When GdPdP (space group P63/mmc) is calculated with DFT (r2SCAN), the bulk modulus B0 is 120 GPa.
In experiments on La2O3 (Ia-3), the volume is 18.62 Å³/atom (diffraction). When hexagonal La2O3 is calculated with r2SCAN, at 300 K with vibrations, the mean atomic volume at T = 300 K (r²SCAN, lattice vibrations included) is 16.67 Å³/atom.
We ran DFT-PBE on TiMoOBr7 (space group Fmm2) and found that its largest atom-resolved magnetic moment is 1.23 μB, its net magnetization is 0.02 T and its energetic preference for ferromagnetism over the lowest-lying alternative ordering is 0.0 meV per magnetic atom.
We ran r2SCAN+U on NaV2O4 (space group Pmc21) and found that its D_calc is 4.43 g/cm³ and its decomposition energy ΔEd (compound minus competing phases) is -2 meV/atom.
We ran diffusion Monte Carlo on cohesion (with LDA's fixed nodes) on SbSeI (space group C2/m) and found that its cohesive energy E_coh from diffusion quantum Monte Carlo is 2.47 eV/atom.
We ran DFT (r2SCAN) on Pt5AgP (space group P4/mmm) and found that its net magnetic moment μ is 0.00 μB/atom.
When Ho3Mg3RhAu2 (space group P-62m) is calculated with DFT-PBE, the D_calc is 8.90 g/cm³, the decomposition energy ΔEd (compound minus competing phases) is 21 meV/atom and the Fermi-level density of states is 0.92 per eV per atom.
As measured, SrBi2O6 (P-31m) has an optical gap of 2.0 eV (diffuse reflectance). When SrBi2O6 (space group P-31m) is calculated with hybrid DFT (HSE06), the calculated electronic band gap is 2.80 eV.
When (H3O)Cl3 (space group Cm) is calculated with PET-MAD, harmonic (on a structure that the potential relaxed and DFT didn't), the MLIP-predicted lowest ω_opt(Γ) (< 0 if imaginary) is 76 cm^-1, the ω_max(Γ) (MLIP, no LO-TO splitting) is 3186 cm^-1, the lowest phonon frequency at cell-doubling wavevectors from a machine-learning potential (negative if imaginary) is 28 cm^-1, the most negative phonon frequency (MLIP, 0 if no imaginary modes) is 0 cm^-1, the highest phonon frequency from a machine-learned interatomic potential is 3209 cm^-1 and the average phonon frequency from a machine-learning interatomic potential is 784 cm^-1.
We ran DFT (r2SCAN) on CaNi3Si2 (space group P6/mmm) and found that its average volume per atom is 13.8 Å³/atom.
We ran DFT-PBE on Ta2WOs5B2 (space group P4/mbm) and found that its ΔEf is -0.32 eV/atom.
Measurements on NiSbS (P213) find a density of 6.65 g/cm³ (ullmannite, specific gravity of mineral). When ullmannite (NiSbS) is calculated with DFT-PBE, the D_calc is 6.67 g/cm³, the decomposition energy ΔEd (compound minus competing phases) is -20 meV/atom, the cohesion energy is 3.82 eV/atom and the Fermi-level density of states is 0.45 per eV per atom.
In the lab, NbI5 (phase not stated) shows a formation enthalpy of -270.7 kJ/mol (298 K). We ran optB86b-vdW on NbI5 (space group C2/m) and found that its ΔEf is -0.42 eV/atom.
We ran r2SCAN+U+rVV10 on KCrCl3 (space group P21/c) and found that its calculated minimum direct band gap is 1.91 eV.
When TaVN3 (space group Cmcm) is calculated with DFT (r2SCAN), the D_calc is 9.64 g/cm³, the decomposition energy ΔEd (compound minus competing phases) is 139 meV/atom, the cohesion energy is 6.48 eV/atom and the Fermi-level density of states is 0.22 per eV per atom.
We ran r2SCAN+rVV10 on RbPt2Te3 (space group R-3m) and found that its ΔEf is -0.65 eV/atom.